Simulation summary

We ran PBEsol on BCT-ZnO (+1% biaxial strain parallel to (001)) and found that its conduction-band effective mass is 0.14 m0. When unstrained ZnO (P63mc) is measured, the electron mass is 0.3 m_e.
We ran PBEsol on La3Ti2AlO9 (space group P-3m1) (strained +4.5% in shear between [0001] and [11-20]) and found that its net spin moment is 0.04 μ_B/atom.
We ran r2SCAN+rVV10 on ZrSe2 (space group P-3m1) and found that its volume per atom is 25.6 Å³/atom.
We ran GW (G₀W₀@PBEsol) on WO3 (space group Pm-3m) (-1.5% biaxial strain parallel to (001)) and found that its calculated VBM–CBM gap is 1.09 eV. Experimentally, unstrained WO3 (P21/c) has a band gap of 2.62 eV.
When TaNbCSi (space group R3m) is calculated with LDA, the density of states within about 0.2 eV of the Fermi energy is 0.673 states/eV per atom and the Fermi velocity averaged over the Fermi surface is 4.986 10⁵ m/s.
When wurtzite LiCl (at a pressure of 2 GPa) is calculated with HSE06@PBE, the calculated VBM–CBM gap is 7.42 eV. Experimentally, LiCl (Fm-3m) at ambient pressure has a band gap of 9.5 eV (approximate, exciton absorption not clearly separated, optical absorption).
We ran PBE on Ge3TiO8 (space group Immm) and found that its hole effective mass (harmonic mean over directions) is 1.510 m0.
When Fe7Co3Pd3Ni (space group P4mm) (+1.2% biaxial strain in the (001) plane) is calculated with PBE (remark: doubtful: the average over energy may be far from the value at the Fermi level itself, and can even change the other way), the density of states within about 0.4 eV of the Fermi energy is 0.915 states/eV per atom and the spin polarization P close to the Fermi level is -66.96 %.